Calculated properties

DFT-LDA gives Al3B3N5Sb [Cm] a near-Fermi-level density of states (DOS, window half-width ≈ 0.4 eV) of 0.164 states/eV per atom.
PBEsol+D3 predicts that Ga4AlInN6 [Cmmm] (ε_[001] = +1.6%, uniaxial) (remark: doubtful: the gap is so narrow that the bands may be crossed or inverted) has a calculated band gap E_g of 0.10 eV.
MS-PBEl gives trigonal BaSi2 (ε_[1-100] = -2%, uniaxial) an average volume per atom of 25.5 Å³/atom. When unstrained BaSi2 (P-3m1) is measured, the volume is 25.20 Å³/atom (diffraction).
OFR2 gives Ge3SiC2 [Imm2] (at 5 GPa) a near-Fermi-level density of states (DOS, window half-width ≈ 0.2 eV) of 0.234 states/eV per atom.